{"compound": "Bi3AsTe6", "space_group": "R3m", "system": "interstitial H", "method": "the study of a defect (r2SCAN+rVV10, against HSE06's band edges)", "defect formation energy (DFE) with EF at the center of the band gap, under defect-favoring growth conditions [eV]": 1.10}
{"compound": "Mo₃Co₃N", "space_group": "Fd3̄m, cubic", "system": "neutral Va_N defect, N-rich conditions", "method": "r²SCAN", "ΔEf [eV]": 2.28}
{"compound": "(112̄3)-oriented Lu₂Fe₃Al surface", "space_group": "R3̄m, rhombohedral", "method": "r²SCAN", "vacuum work function [eV]": 3.59}
{"compound": "(010)-oriented Na₂MgSiO₄ surface", "space_group": "Pc, monoclinic", "method": "band alignment (HSE06, as a correction to r2SCAN+rVV10)", "remark": "about 0.4 eV less on a face of like energy", "band-edge overpotential for oxygen evolution χ(O₂) at pH 7 (HSE06) [eV]": 1.34, "min(HER margin, OER margin) at pH = 7 (HSE06, most stable surface) [eV]": 1.34}
{"compound": "(101̄2)-oriented Ba₃(BO₃)As surface", "space_group": "P6₃/mmc, hexagonal", "method": "HSE06, as a correction to r2SCAN+rVV10", "remark": "about 0.8 eV more on a face of like energy", "IP (HSE06) [eV]": 2.29, "HSE06 electron affinity [eV]": 0.04}
{"compound": "(100)-oriented Co₅Ga surface", "space_group": "C2/m, monoclinic", "method": "r²SCAN", "E_surf [J/m2]": 2.25}
{"compound": "TiGeSb", "space_group": "P4/nmm, tetragonal", "experiment": "volume = 18.76 Å³/atom (295 K, diffraction)", "method": "r²SCAN", "V/N [Å³/atom]": 18.8}
{"compound": "pyrophanite (manganese titanate)", "method": "the RPA on the spins' coupling (on r2SCAN+U's orbitals)", "RPA energy difference ΔE = E(AFM) − E(FM) [meV per magnetic atom]": -30}
{"compound": "La2Zr3Ge4", "space_group": "P21/c", "method": "r²SCAN", "maximum local magnetic moment [μB]": 0.23, "μ_0M_s [T]": 0.05, "magnitude of the spin polarisation P at the Fermi energy [%]": 14}
{"compound": "Sb₈Se₃S₉", "space_group": "P1̄, triclinic", "system": "Liᵢ defect", "method": "r2SCAN+rVV10, against HSE06's band edges", "donor CTL below the CB minimum [eV]": 0.30, "acceptor ionization energy [eV]": 1.38, "trap depth of the deepest defect level, relative to the nearest band edge [eV]": 0.30}
{"compound": "SrLaCl₅", "space_group": "C2/c, monoclinic", "method": "r²SCAN", "heat of formation [eV atom⁻¹]": -2.77}
{"compound": "(001)-oriented HgSnS₃ surface", "space_group": "P2₁/m, monoclinic", "method": "r2SCAN+rVV10", "ionization potential (IP) [eV]": 6.03}
{"compound": "Ir3Si4", "space_group": "Pnma", "method": "r²SCAN", "B0 [GPa]": 217}
{"compound": "MnCoGe4", "space_group": "I4/m", "system": "dilute Al solute", "method": "r²SCAN", "E_sol(Al) [eV]": -0.68, "solution enthalpy ΔH_sol of Al at the solid solubility limit [eV]": -0.02, "change in crystal volume on incorporating a single aluminum impurity [Å³]": -1.5}
{"compound": "GdAlO3 perovskite", "space_group": "Pnma", "method": "r2SCAN (on a learned potential's structures, which DFT didn't relax again where its forces were small, with any size correction from that potential's own relaxations)", "remark": "here with no correction for the supercell's size", "activation barrier for oxygen vacancy migration in three dimensions [eV]": 0.62}
{"compound": "ZnBeSi₂N₄", "space_group": "Pc, monoclinic", "method": "r²SCAN", "V/N [Å³/atom]": 9.3}
{"compound": "HgC₃N₂H₆Cl₂", "space_group": "Fddd, orthorhombic", "method": "HSE", "computed smallest direct gap [eV]": 3.78, "computed fundamental gap including spin–orbit effects [eV]": 3.73}
{"compound": "(110)-oriented PtSnSe surface", "space_group": "P2₁3, cubic", "method": "r2SCAN+rVV10", "E_surf [J/m2]": 1.31}
{"compound": "ScOsP", "space_group": "Ima2", "method": "r²SCAN", "remark": "with spin-orbit coupling", "decomposition energy (negative if stable) [meV per atom]": 54}
{"compound": "NaMg32Pt16Sn15", "space_group": "Fmm2", "method": "GGA-PBEsol", "crystallographic density Dx [g cm⁻³]": 7.64, "decomposition energy (negative if stable) [meV per atom]": 26, "electronic DOS g(EF) [per eV per atom]": 0.18}
{"compound": "Mn7Ge", "space_group": "I4mm", "method": "r²SCAN", "V/N [Å³/atom]": 14.1}
{"compound": "Hf₄Ni₃Rh", "space_group": "Pmm2, orthorhombic", "method": "r²SCAN", "crystallographic density Dx [g cm⁻³]": 12.59, "decomposition energy (negative if stable) [meV per atom]": 22, "cohesive energy (E_coh) [eV atom⁻¹]": 6.23, "electronic DOS g(EF) [per eV per atom]": 0.65}
{"compound": "(010)-oriented GdIr surface", "space_group": "Cmcm, orthorhombic", "method": "RPBE", "H adsorption energy (RPBE) [eV]": -0.90, "OH adsorption energy using the revised PBE functional of Hammer, Hansen and Nørskov [eV]": -1.15, "relative adsorption energy Ead(H) − Ead(OH) at the RPBE level [eV]": 0.25}
{"compound": "Ta₄Ga₂C", "space_group": "Pbam, orthorhombic", "method": "r²SCAN", "V/N [Å³/atom]": 15.7}
{"compound": "(111)-oriented magnesium silicide surface", "space_group": "Fm3̄m, cubic", "method": "r2SCAN+rVV10", "E_surf [J/m2]": 0.77}
{"compound": "CoZn3", "space_group": "I4/mmm", "system": "no spin", "method": "r²SCAN", "V/N [Å³/atom]": 12.4}
{"compound": "Ti₃C", "space_group": "Immm, orthorhombic", "system": "isolated In impurity", "method": "r²SCAN", "E_sol(In) [eV]": 1.13, "solution enthalpy ΔH_sol of In at the solid solubility limit [eV]": 2.10, "change in crystal volume on incorporating a single indium impurity [Å³]": 2.0}
{"compound": "Ti6AlSn", "space_group": "P-6m2", "system": "(0001) surface", "method": "the study of adsorption in HSE06+D4 (starting from r2SCAN's structures)", "remark": "on one of two sides that nearly tie", "adsorption energy of hydrogen from HSE06 with the D4 dispersion correction [eV]": -1.66}
{"compound": "Mg₂PdAg", "space_group": "P4/mmm, tetragonal", "method": "RPBE", "H adsorption energy (RPBE) [eV]": 0.093, "CO adsorption energy using the revised PBE functional of Hammer, Hansen and Nørskov [eV]": -0.35, "relative adsorption energy Ead(H) − Ead(CO) at the RPBE level [eV]": 0.44}
{"compound": "Li₄Mn₃Ti₂O₁₀", "space_group": "P1̄, triclinic", "method": "r2SCAN+U", "net magnetization [μB/atom]": 0.00}
{"compound": "YPd₂Ga", "space_group": "Pnma, orthorhombic", "method": "r²SCAN", "V/N [Å³/atom]": 18.2}
{"compound": "Tc3Fe13", "space_group": "Amm2", "method": "r²SCAN", "average formation energy E_f for a vacancy set [eV]": 1.94}